{"formula": "AgCO3", "sg": "R-3c", "xc": "DFT-HSE06", "remark": "doubtful: it includes the strain energy of another functional's geometry", "formation energy [eV per atom]": -0.74}
{"formula": "Hf2CN", "sg": "C2/m", "xc": "DFT-PBEsol", "formation energy [eV per atom]": -1.57}
{"formula": "Cs2SeCl2Br4", "sg": "I4/mmm", "xc": "PET-OMat-S+D3(BJ) (machine-learned potential)", "volume [Å³ per atom]": 33.7}
{"formula": "W2ZrS5Te", "sg": "Cm", "xc": "PET-MAD-S 1.6+D3(BJ) (machine-learned potential)", "lowest optical phonon at the zone centre (negative if imaginary) [cm⁻¹]": 79.95}
{"formula": "YSn3N4", "sg": "P6_3/mmc", "xc": "DFT-r2SCAN", "density [g/cm³]": 7.148, "mean distance to the nearest neighbour [Å]": 2.335, "lattice constant a [Å]": 3.284, "lattice constant c [Å]": 24.92, "mean distance from the Sn site to its 6 nearest neighbours [Å]": 2.518}
{"formula": "C16H11ClO", "sg": "P1", "case": "+2.25% uniaxial deformation along [010], cell otherwise fixed", "xc": "HISS", "remark": "doubtful", "electron effective mass [electron masses]": 5.62}
{"formula": "SeO2", "sg": "Fdd2", "experimental value": "SeO2 (selenolite, tetragonal, P42/mbc): density 4.161 g/cm³ (299 K, X-ray diffraction)", "xc": "DFT-PBEsol", "density [g/cm³]": 4.417, "mean distance to the nearest neighbour [Å]": 1.720, "lattice constant a [Å]": 7.820, "lattice constant b [Å]": 9.926, "lattice constant c [Å]": 4.300, "mean distance from the Se site to its 4 nearest neighbours [Å]": 1.894}
{"formula": "Co7Pt", "sg": "Fm-3m", "case": "under biaxial strain of +1% in the (001) plane", "xc": "rMGGAC", "magnetic moment [μB per atom]": 1.72}
{"formula": "FeSbSe", "sg": "P21/c", "case": "+2.4% biaxial strain in the (001) plane", "experimental value": "unstrained FeSbSe (arsenopyrite type, P21/c): density 7.65 g/cm³ (298 K, X-ray density)", "xc": "DFT-r2SCAN", "lattice constant a [Å]": 6.351, "lattice constant b [Å]": 6.242, "lattice constant c [Å]": 6.189, "density [g/cm³]": 7.611, "mean distance to the nearest neighbour [Å]": 2.415, "shortest distance from Fe to its first shell of neighbours [Å]": 2.336}
{"formula": "In2Sc3AlN6", "sg": "Pm", "xc": "DFT (LDA)", "hole mass (harmonic mean over directions) [m_e]": 0.431}
{"formula": "Sb4Te3", "sg": "R-3m", "experimental value": "volume 31.50 Å³/atom (293 K, diffraction)", "xc": "SCAN+rVV10", "volume [Å³ per atom]": 31.2}
{"formula": "C4Br2F6Te", "sg": "C2/c", "xc": "r²SCAN+D4", "calculated smallest direct gap [eV]": 2.820}
{"formula": "ZrMo2O8", "sg": "P-3m1", "case": "-2% uniaxial strain along [11-20]", "xc": "rev-vdW-DF2", "remark": "doubtful", "electron effective mass [electron masses]": 0.87}
{"formula": "CuO", "sg": "R3m", "case": "+2.4% biaxial strain in the (0001) plane", "xc": "SevenNet-0 (machine-learned potential)", "energy relative to the unstrained cell [meV/atom]": 5.016, "mean in-plane stress, positive in tension [GPa]": 2.971}
{"formula": "Nb6MnMg", "sg": "Pm-3", "xc": "DFT-HSE06", "remark": "doubtful", "density of states within about 0.2 eV of the Fermi level [states/eV per atom]": 0.480}
{"formula": "SrPbCo4C4", "sg": "I422", "xc": "DFT-PBEsol", "lowest optical phonon at the zone centre (negative if imaginary) [cm⁻¹]": -293.7}